Compound  Space group  Case  Functional  Remark  Result  experimental value
Si₆TaTiV  P2, No. 3  under biaxial strain of -1% in the (100) plane  r²SCAN  -  lattice parameter a 4.664 Å; cell length b 6.413 Å; cell length c 4.641 Å; mass density 6.152 g/cc; average distance from each atom to its closest neighbor 2.493 Å; shortest Si–neighbor distance in the first coordination shell 2.461 Å  -
BaCrSb2  I4/mmm  -  GGA-PBE  not the ground state  total magnetic moment per atom 1.0 Bohr magnetons per atom  -
Al₆CoCu  P6̄m2, No. 187  -  RPBE  -  average volume per atom 15 Å3/atom  -
PbSi2N4  Pm  -  GGA-PBEsol  -  mean bond length between the Pb site and its 4 nearest neighbours 2.121 Å  -
B₂NP  P3m1, No. 156  uniaxial [0001] strain of +3%  r²SCAN  -  total energy per atom referenced to zero strain 15.23 meV per atom; uniaxial stress (tension positive) 18.11 GPa  -
MnCoC2O6  R-3  -  DFT-LDA  not the ground state  calculated E_gap 0.0 eV  -
orthorhombic perovskite GeMgO₃  -  under biaxial strain of -0.5% in the (001) plane  DFT-LDA  -  electron effective mass 0.38 m0  -
HfLi₈O₆  R3̄, No. 148  -  GGA-PBEsol  -  hole conductivity effective mass (directional harmonic mean) 1.205 m0  -
BInN₄Sc₂  P2/m, No. 10  -  PET-OMat-S (machine-learned potential)  without LO-TO splitting  highest Γ-point phonon frequency 1536 cm-1  -
cubic perovskite BaO₃Zr  -  -  GGA-PBEsol  -  average volume per atom 15 Å3/atom  volume 14.73 Å³/atom (diffraction)
bcc Sr  -  -  r²SCAN  -  C44 9.78 GPa; Poisson's ratio (Voigt–Reuss–Hill average) 0.347  Sr (Fm-3m): Poisson's ratio 0.284
Ag₉Au₅  P3m1, No. 156  -  GGA-PBEsol  -  electronic DOS in a window of about ±0.4 eV centered on the Fermi energy 0.276 states/eV per atom  -